Simulation summary

Within PBEsol, Ag incorporated on the Au sublattice in NiAs-type SnAu (6.25% Ag) is found to have an electronic DOS in a window of about ±0.4 eV centered on the Fermi energy of 0.334 states/eV per atom.
Within WC, La incorporated on the Lu sublattice in fergusonite NbLuO4 [C2/c] (1 in 4) (remark: doubtful: it includes the strain energy of another functional's geometry) is found to have an energy of substitution of 0.38 eV.
Within PBEsol, the (010) surface plane of HgCd4Se2Te3 [R3m] (9.0 Å film) is found to have an EA of 4.15 eV.
The (001) surface of MgZnS2 [Pnma] (6.9 Å film) was studied in HSE06, where its surface energy γ equals 0.36 J m-2.
Mo2WMn6Si3 [C2/m] was studied in PBEsol, where its electronic DOS in a window of about ±0.4 eV centered on the Fermi energy equals 0.575 states/eV per atom, its Voigt–Reuss–Hill shear modulus equals 133.4 GPa, its modulus of elasticity (Hill average) equals 345.8 GPa, its highest Γ-point phonon frequency of the simulation cell equals 355.1 cm-1, its energy of mixing ΔE_mix (reference states: WMn2Si and MoMn2Si, both in space group P4/mmm) equals 0.231 meV atom⁻¹ and its ν_VRH equals 0.296.
Within MS1, HfTi6CN6 [R3m] (remark: doubtful: it includes the strain energy of another functional's geometry) is found to have a formation energy from the elements of -1.64 eV/atom.
Within r2SCAN, Pb3MgS4 [R-3m] is found to have a lattice parameter a of 4.069 Å, a length of lattice vector c of 40.72 Å, a density ρ of 6.605 g/cm³, an average nearest-neighbor distance of 2.864 Å and a min. internuclear distance of 2.716 Å.
Within PBEsol, a neutral Li interstitial in VHfO4 [P2/c] (24-atom cell) is found to have an electronic DOS in a window of about ±0.4 eV centered on the Fermi energy of 0.341 states/eV per atom, a spin polarization around the Fermi energy of 98.67 %, a net μ_spin per cell of 5 Bohr magnetons and a maximum local spin moment of 1.053 Bohr magnetons.
A neutral O vacancy (4-fold site) in MnPt3O6 [Cmmm] (30-atom cell, from the pure elements) was studied in r2SCAN+rVV10 (remark: not the ground state), where its energy of formation equals 3.00 eV.
MoTaSi2C4 [P3m1] was studied in PBEsol, where its calculated band gap Eg equals 0.00 eV.
The (001) surface plane of PtSTe [P2_1/m] (13.4 Å film) was studied in TM, where its electronic DOS in a window of about ±0.2 eV centered on the Fermi energy equals 0.289 states/eV per atom.
AgPdZr4 [P4/mmm] was studied in EAM (force field), where its bulk modulus K equals 121 GPa.
Within PBEsol, Hf incorporated on the Zr sublattice (next to 6 Te) in a sheet of Zr2SeTe3 (1 in 12) is found to have a vacuum work function of 4.94 eV.
Te incorporated on the Zr sublattice in ZrSe3 [P2_1/m] (1 in 8) was studied in HSE06, where its calculated largest spacing between adjacent energy levels near the Fermi level equals 1.121 eV and its calculated energy gap between occupied and unoccupied states equals 1.121 eV. In the lab, undoped ZrSe3 (P21/m) shows a band gap of 1.1 eV (single crystal, 295 K, optical absorption).
Within r2SCAN, neutral antisite Ru on the Al sublattice (4-fold site) in Al4PtRu [R-3m] (24-atom cell) is found to have an electronic DOS in a window of about ±0.4 eV centered on the Fermi energy of 0.495 states/eV per atom.
Ta incorporated on the Nb sublattice (site 1 of 5) in SnZnNb14 [P4/mmm] (1 in 28) was studied in N12 (remark: doubtful: it includes the strain energy of another functional's geometry), where its energy of substitution equals 0.09 eV.